With HSE06, we obtain for Sc2Co2Al in Immm a calculated energy gap of 0.00 eV. Calculations on TiPd3Zn2 in P4/mmm with PBEsol yield a polycrystalline transverse sound velocity of 2.499 km/s and a Debye temperature ΘD from the average sound velocity of 345.5 K. Calculations on HgZn3Se3Te in R3m with PET-OMAD-S (machine-learned potential) yield a bulk modulus of 55 GPa. Calculations on BaTe (barium monotelluride) in R3m with PBEsol yield a volume of 42.2 Å³ per atom. In the lab, BaTe (Fm-3m) shows a volume of 42.62 Å³/atom (diffraction). Calculations on Ba2LaZrO6 in C2/m (at 4 GPa) with PBEsol (remark: without LO-TO splitting) yield an ω_max(Γ) of 698 cm-1. Calculations on In4PAsSb2 in Pmm2 (-0.5% biaxial strain in the (001) plane) with PET-OMat-S+D3(BJ) (machine-learned potential) yield a strain energy per atom of 0.306 meV atom⁻¹ and an average in-plane normal stress (+ tensile, − compressive) of -0.314 GPa. Calculations on PdAg7 in Fm-3m with PBEsol (remark: without LO-TO splitting) yield an ω_max(Γ) of 188 cm-1. With PET-OMAD-S (machine-learned potential), we obtain for Pb2Sn2Te2SSe in Cm a highest Γ-point phonon frequency of the simulation cell of 158.9 cm-1 and an alloy formation enthalpy from the Cm parent compounds Pb2Sn2S3Se and Pb2Sn2Te3Se of 16.88 meV atom⁻¹. Calculations on Zn4Se2STe in Cm with PBEsol yield a mh* (harmonic average over directions) of 0.265 m_e, a Hill-averaged shear modulus GH of 27.53 GPa, an E_VRH of 71.98 GPa, a highest Γ-point phonon frequency of the simulation cell of 289.8 cm-1, an alloy formation enthalpy from the Cm parent compounds Zn4S3Te and Zn4Se3Te of 5.327 meV atom⁻¹ and a ν (Hill average) of 0.307. Calculations on SrZn2 in I4_1/amd with BLYP yield a volume of 27.5 Å³ per atom. In the lab, SrZn2 (Imma) shows a volume of 24.28 Å³/atom (diffraction). With WC, we obtain for KBeSb in P6_3/mmc a lowest optical phonon frequency at Γ (imaginary shown as negative) of 45.71 cm-1. Calculations on KPtO6I in P312 (under biaxial strain of +0.75% in the (11-20) plane) with HSE06 yield a calculated minimum direct band gap of 3.871 eV. Calculations on Cs2HgClBr3 in Immm with LDA yield a ΔHf of -1.61 eV atom⁻¹. With PBEsol, we obtain for HfNbIr4Zn2 in P4/mmm an intrinsic resistivity at 300 K of 9.0 μΩ·cm. With GFN1-xTB (tight binding), we obtain for PtS (platinous sulfide) in P4_2/m (-4.5% axial strain in the [110] direction) a strain energy per atom of 6.100 meV atom⁻¹ and a uniaxial stress (+ tensile, − compressive) of -2.416 GPa. Calculations on MoGeC2 in P3m1 with PBEsol+DMFT yield a largest paramagnetic-state d-shell local moment at long times of 0.166 μ_B, a max. instantaneous d moment of 1.750 μ_B and a mass enhancement m*/m of 1.124. Calculations on MgHfIrAl in F-43m with LDA yield an electron effective mass of 1.18 m_e. Calculations on D019 MoIr3 with HSE06 (remark: doubtful: it includes the strain energy of another functional's geometry) yield a ΔHf of -0.38 eV atom⁻¹. Calculations on TaRuAs in F-43m with r2SCAN yield a calculated minimum direct band gap of 1.285 eV. Calculations on Ti5Pd3 in P4/mmm with r2SCAN yield a calculated energy gap of 0.00 eV. Calculations on Au2N2C2SO in Pm with LDA (remark: doubtful: it relaxed to a cell whose proportions differ from the given one's by over 8%) yield a ΔHf of 0.07 eV atom⁻¹. Calculations on LiBeP in P4/nmm (-0.75% axial strain in the [001] direction) with mBJ yield an electron effective mass of 0.35 m_e. With PBEsol, we obtain for Ba2OPo in P4/nmm a bulk modulus of 37 GPa. With HSEsol, we obtain for ZnGa3Ge4 in Imm2 a calculated energy gap of 0.00 eV.